Simulation summary

Q: What does PBE give for ordered In0.75Al0.25P0.75As0.25 (Pmmm)?
A: The calculated energy gap is 0.00 eV.

Task: estimate the HSE06@PBE result for ferruccite (sodium fluoroborate) (Cmcm) (+3.6% [010]/[001] shear strain).
Answer: calculated energy gap 10.28 eV

Task: estimate the SCAN result for SSeW (P-6m2).
Answer: calculated energy gap 0.86 eV
As measured, SSeW (P3m1) has an optical gap of 1.84 eV (film, 1 layer, photoluminescence band centre).

Task: estimate the PBEsol result for Al2GaSb3 (P3m1) ((10-10) biaxial strain, ε∥ = +2.4%, ε⊥ = 0).
Answer: calculated energy gap 0.20 eV

Q: What does HSE06 give for SnSi5 (P3m1)?
A: The calculated energy gap is 0.58 eV.

Task: estimate the GLLB-SC result for ordered Mg0.5Zn0.5O (R-3m).
Answer: calculated energy gap 4.90 eV
As measured, Mg0.5Zn0.5O (alloy) has a band gap of 4.5 eV (film, metastable solid solution).

Task: estimate the GW (G₀W₀@LDA) result for rutile germania (TiO2 (rutile) type input geometry).
Answer: calculated energy gap 3.38 eV
Experimentally, GeO2 (P42/mnm) has a band gap of 4.68 eV (rutile).

Task: estimate the PBE+D3(BJ) result for a 2D sheet of cadmium iodide (CdI2).
Answer: calculated energy gap 2.61 eV

Task: estimate the RPBE result for Pt3NiSi4 (Pm).
Answer: calculated energy gap 0.00 eV

Q: What does HSE06 give for GaN2Sb (P3m1)?
A: The calculated energy gap is 0.63 eV.

Task: estimate the PBEsol result for Ca2TeSe (P4/mmm).
Answer: calculated energy gap 1.43 eV

Q: What does PBE give for Na3ScI6 (Fm-3m)?
A: The calculated energy gap is 2.16 eV.